Calculated properties

compound & space group & system & functional & remark & result & measured \\
\hline
NiPtSi & P6$_{3}$/mmc, No. 194 & - & r2SCAN meta-GGA & - & DOS at E$_{F}$ 0.494 states/eV per atom & - \\
wurtzite AlSb & P63mc & -4.5% biaxial strain in the (0001) plane & GGA-PBEsol & doubtful & ε(0) 12.8 & unstrained AlSb (cubic, F-43m): static permittivity 11.21 \\
TiHfTe$_{4}$ & P-3m1, No. 164 & under uniaxial strain of -1% in the [11-20] direction & PBE+D3(BJ) & - & calculated energy band gap 0.00 eV & - \\
CoNi2Sn6 & Immm & - & PET-OMat-S (machine-learned potential) & - & lowest ω$_{opt}$(Γ) (< 0 if imaginary) 63.38 1/cm & - \\
NdO$_{2}$ (neodymium dioxide) & Fm-3m, No. 225 & at 4 GPa & GGA-PBEsol & - & density of states N(E) averaged over approximately E$_{F}$ ± 0.2 eV 2.924 states/eV per atom; Fermi velocity averaged over the Fermi surface 0.374 10⁵ m/s; spin polarisation in the vicinity of the Fermi level 100 %; largest atomic spin magnetic moment 2.251 μ_B & - \\
Ni$_{2}$NCl & P-4m2, No. 115 & - & GGA-PBEsol & - & ΔE$_{f}$ 0.04 eV atom⁻¹ & - \\
FeCr2Te4 & Fd-3m & - & r2SCAN meta-GGA & - & average volume per atom 26.1 Å³/atom & - \\
LaAg$_{2}$Mg & Fm-3m, No. 225 & - & GGA-PBE & without LO-TO splitting & highest optical phonon frequency at Γ 166 1/cm & - \\
CuNiTi & I4mm, No. 107 & - & DFT-LDA & - & density of states N(E) averaged over approximately E$_{F}$ ± 0.2 eV 0.481 states/eV per atom; Fermi velocity averaged over the Fermi surface 3.529 10⁵ m/s & - \\
Ni$_{2}$Zr$_{5}$Tm$_{4}$P$_{4}$ & P4/mbm, No. 127 & - & GGA-PBE & - & ΔE$_{f}$ -0.93 eV atom⁻¹ & - \\
In$_{6}$LaLi & P4/mmm, No. 123 & under uniaxial strain of +2% in the [110] direction & GGA-PBEsol & - & distance from La to its farthest first-shell neighbor 3.352 angstrom & - \\
SnSi$_{3}$Ge$_{4}$ & R3m, No. 160 & -3.6% equibiaxial strain in (10-10), other strain components zero & SevenNet-0 (machine-learned potential) & - & energy relative to the unstrained structure 29.03 meV atom⁻¹; average in-plane stress (σ$_{xx}$ + σ$_{yy}$)/2 (tensile > 0) -5.995 GPa & - \\
TiHfN$_{2}$ & P-6m2, No. 187 & - & PET-MAD-S 1.6 (machine-learned potential) & - & ΔE$_{f}$ -1.89 eV atom⁻¹ & - \\
Al$_{2}$InCo$_{6}$Fe$_{3}$ & Immm, No. 71 & -3.6% equibiaxial strain in (001), other strain components zero & GGA-PBEsol & - & density of states N(E) averaged over approximately E$_{F}$ ± 0.4 eV 0.510 states/eV per atom; spin polarisation in the vicinity of the Fermi level -15.42 %; largest atomic spin magnetic moment 2.669 μ_B; average in-plane stress (σ$_{xx}$ + σ$_{yy}$)/2 (tensile > 0) -21.41 GPa & - \\
hexagonal La2O3 & P-3m1 & +3% biaxial strain in the (0001) plane & revPBE & without LO-TO splitting & highest optical phonon frequency at Γ 418 1/cm & unstrained La2O3 (P-3m1): highest zone-centre phonon 408 cm⁻¹ (single crystal, Raman spectroscopy) \\
ReWTe$_{4}$ & P-6m2, No. 187 & at 1.5 GPa & rev-vdW-DF2 & - & average volume per atom 24.7 Å³/atom & - \\
SnGeSeTe & Pmc21 & +1% biaxial strain in the (100) plane & r2SCAN+rVV10 & - & average volume per atom 28.3 Å³/atom & - \\
Zn$_{2}$Pd$_{2}$Y$_{3}$Li & R-3m, No. 166 & - & SevenNet-0 (machine-learned potential) & - & C44 19.46 GPa & - \\
RuPbO$_{4}$ & Cmmm, No. 65 & - & GGA-PBE & - & unit-cell parameter a 6.873 angstrom; unit-cell edge length b 6.926 angstrom; c-axis length 3.276 angstrom; density ρ 7.928 g/cm3; mean nearest-neighbor separation 2.025 angstrom; shortest Pb–neighbor distance in the first coordination shell 2.199 angstrom & - \\
hcp Ir & P63/mmc & -1% biaxial strain in the (0001) plane & r2SCAN meta-GGA & - & density of states N(E) averaged over approximately E$_{F}$ ± 0.2 eV 1.118 states/eV per atom; energy relative to the unstrained structure 6.106 meV atom⁻¹; average in-plane stress (σ$_{xx}$ + σ$_{yy}$)/2 (tensile > 0) -6.790 GPa & - \\
Al$_{3}$B$_{5}$N$_{4}$P$_{4}$ & Cm, No. 8 & - & LAK & - & calculated energy band gap 0.00 eV & - \\
Heusler SnCo$_{2}$Zr & Fm-3m, No. 225 & - & GGA-PBEsol & - & C12 128.9 GPa; C44 95.60 GPa; largest atomic spin magnetic moment 1.045 μ_B; Poisson's ratio (Hill) 0.294; polycrystalline P-wave velocity 5.574 km s⁻¹; v$_{t}$ (polycrystal) 3.010 km s⁻¹ & - \\
RuCo2Ni2Si10 & R3m & +3.6% biaxial strain in the (0001) plane & r2SCAN meta-GGA & - & density of states N(E) averaged over approximately E$_{F}$ ± 0.4 eV 0.306 states/eV per atom & - \\
millerite (nickel(II) sulfide) & R3m, No. 160 & - & RPBE & doubtful: it includes the strain energy of another functional's geometry & ΔE relative to P-3m1 -84.84 meV atom⁻¹ & - \\